Within r2SCAN meta-GGA, Ag4TeSe5 (I4/m) is found to have a lattice parameter a of 8.867 Å, a unit-cell parameter c of 5.556 Å, a density of 7.253 g/cm3, an average nearest-neighbor distance ⟨dNN⟩ of 2.743 Å and a minimum nearest-neighbour distance of 2.735 Å.

The point defect C_{Ge} (next to 2 Ge and 2 Sn) in Sn₅Ge₅Si₂ (Pm) (1 out of 10) was studied in r2SCAN+SOC, where its average DOS within approximately ±0.4 eV of the Fermi level equals 0.109 states/eV per atom.

Within DFT-LDA, the point defect Oᵢ⁰ in In₃Ga₃P₄As₂ (Pmm2) (relative to the pure elements, supercell of 24 atoms) (remark: doubtful: it includes the strain energy of another functional's geometry) is found to have a defect formation energy of -2.18 eV.

Within r2SCAN meta-GGA, the point defect Hf_{La} in LaTa₂N₄ (Cmcm) (1 out of 6) is found to have a substitution energy of 0.79 eV.

TiSn3S8 (P-3m1) was studied in DSH, where its theoretical largest gap near EF equals 1.662 eV and its theoretical gap between the highest occupied and lowest unoccupied levels equals 1.662 eV.

Within r2SCAN meta-GGA, the point defect V_{Bi}⁰ (site 1 of 2) in Sr₈PtBi₅ (I4̄) (relative to the pure elements, supercell of 28 atoms) is found to have a defect formation energy of 1.37 eV.

Within r2SCAN+D3(BJ), Cd substituting for Ga in Nb2GaC MAX phase (P63/mmc) (1 in 8) is found to have an average DOS within approximately ±0.4 eV of the Fermi level of 0.383 states/eV per atom.

Mn₂Fe₂Co(010) (Fmmm) (slab thickness = 5.9 Å) was studied in SOGGA (remark: doubtful), where its average DOS within approximately ±0.2 eV of the Fermi level equals 1.269 states/eV per atom, its spin polarization near EF equals 10.14 % and its maximum spin magnetic moment on a single atom equals 2.857 μ_B.

Within TM, Pt₂NiZn(100) (I4/mmm) (slab thickness = 5.8 Å) is found to have an average DOS within approximately ±0.2 eV of the Fermi level of 0.936 states/eV per atom, a spin polarization near EF of -39.17 % and a maximum spin magnetic moment on a single atom of 0.812 μ_B.

A15 Ta₃Au (Pm3̄n) was studied in GGA-PBEsol, where its average DOS within approximately ±0.4 eV of the Fermi level equals 1.104 states/eV per atom.

NaCdAs (F-43m) was studied in PET-MAD-S 1.6 (machine-learned potential), where its volume equals 23.2 Å³ per atom. When NaCdAs (Pnma) is measured, the volume is 22.71 Å³/atom (diffraction).

Within r2SCAN meta-GGA, Ta₅Mo₄(100) (I4/mmm) (slab thickness = 19.3 Å) is found to have a work function of 4.04 eV.

Within HSE06 hybrid DFT, the point defect Ta_{Si}⁰ (site 3 of 4) in TaSi₂C₃ (Cm) (36-atom supercell) is found to have an average DOS within approximately ±0.4 eV of the Fermi level of 0.160 states/eV per atom.

Within revTPSS, the point defect Zr_{La} (next to 12 La) in La₅Au (P4/mmm) (1 out of 20) is found to have an average DOS within approximately ±0.4 eV of the Fermi level of 1.338 states/eV per atom.

The point defect Se_{Sb}⁰ (site 3 of 3) in ScSb₃Se₆ (Cm) (30-atom supercell) was studied in HSE06+D3(BJ) (remark: doubtful: a missing or small moment may come from starting with too little spin, or none), where its theoretical gap between the highest occupied and lowest unoccupied levels equals 0.000 eV.

InAl4GaSe5S (Cm) was studied in HSE06+D3(BJ) (remark: doubtful: it includes the strain energy of another functional's geometry), where its ΔE_mix vs. Cm InGa₅Se₅S and Cm InAl₅Se₅S equals -8.449 meV per atom.

Within r2SCAN meta-GGA, the point defect Sn_{Ga} (14-fold site) in YRh₄CuGa₂ (P4/mmm) (1 out of 8) is found to have a lattice parameter a of 4.364 Å, a unit-cell parameter c of 6.247 Å, an average distance from the dopant site to its 14 nearest neighbors of 2.937 Å and a ΔV_atom/V_atom of 1.190 %.

ordered AlAs₀.₄Sb₀.₆(112̄0) (R3m) (slab thickness = 6.3 Å) was studied in r2SCAN meta-GGA, where its E_surf equals 0.70 J/m2.

A neutral Mn-on-Al antisite in MnRuFeAl (R3m) (32-atom cell) was studied in HSE06 hybrid DFT, where its average DOS within approximately ±0.4 eV of the Fermi level equals 0.348 states/eV per atom, its spin polarization near EF equals -16.71 %, its total magnetization of the cell equals 22.81 μ_B and its maximum spin magnetic moment on a single atom equals 3.924 μ_B.

CdGeAsP (I2₁2₁2₁) was studied in TASK, where its strong-absorption edge at α = 10 × 10⁴ cm⁻¹ equals 2.181 eV, its spectral reflectance at 589 nm equals 35.33 %, its refractive index at a wavelength of 589 nm equals 3.901, its extinction coefficient at 589 nm equals 0.334, its refractive index at a wavelength of 193 nm equals 1.746 and its extinction coefficient at 193 nm equals 2.346.

SrZnGa(100) (Imm2) (slab thickness = 4.6 Å) was studied in HSE06 hybrid DFT, where its theoretical band gap equals 0.00 eV.

InB₄N₄P (R3m) was studied in GGA-PBEsol, where its elastic modulus C33 equals 445.4 GPa, its elastic modulus C44 equals 124.9 GPa and its isotropic Poisson ratio (VRH) equals 0.286.

Within r2SCAN0, BaCaCdAsBi (Cmc21) is found to have a theoretical band gap of 1.66 eV.

MgY₂Rh₄P₃ (C222) was studied in vdW-DF2, where its average DOS within approximately ±0.4 eV of the Fermi level equals 0.464 states/eV per atom.